DFT results

Formula  Space group  Case  Theory  Remark  Highest Γ-point phonon frequency [cm^-1]  experimental value
perovskite CaCsF₃  -  -  r2SCAN meta-GGA  without LO-TO splitting  370  -
P  -  atomically thin sheet  r2SCAN meta-GGA  without LO-TO splitting  547  -
Bi₃Sr₂Cs₅  I4/mmm, tetragonal  -  DFT (PBEsol)  without LO-TO splitting  108  -
RbSn2AsBr2  P-6m2  -  SevenNet-l3i5 (machine-learned potential)  without LO-TO splitting  131  -
rock-salt LiI  -  -  DFT (PBE)  without LO-TO splitting  118  LiI (Fm-3m): highest zone-centre phonon = 144 cm⁻¹ (film, far-infrared transmission)
WMg₆SeO₁₂  R3̄, rhombohedral  -  PET-OMAD-S (machine-learned potential)  without LO-TO splitting  841  -
VS₂  -  atomically thin sheet, in-plane strain: +2%, biaxial  DFT (PBE)  without LO-TO splitting  410  -
Co3PtGeSi3  Pm  -  MACE-MPA-0 (machine-learned potential)  without LO-TO splitting  389  -
SnSi4C5  I-4  -  MACE-MPA-0 (machine-learned potential)  without LO-TO splitting  776  -
InScYN₃  P3m1, trigonal  -  DFT-LDA  without LO-TO splitting  599  -
In₂Sc₃N₅  R3̄m, rhombohedral  biaxially strained by -0.75% in the (0001) plane  DFT (PBE)  without LO-TO splitting  614  -
Zn2SeTe  P3m1  at 2 GPa  MACE-MPA-0 (machine-learned potential)  without LO-TO splitting  206  -
Ag₃Co  R3̄m, rhombohedral  -  EAM (force field)  without LO-TO splitting  226  -
ZrSnS4  Imma  -  DFT (PBE)  without LO-TO splitting  315  -
NiMnC₂O₆  R3̄, rhombohedral  -  PET-OMat-S (machine-learned potential)  without LO-TO splitting  1391  -
B1 TiC  -  biaxially strained by +1.5% in the (001) plane  DFT (PBEsol)  without LO-TO splitting  551  -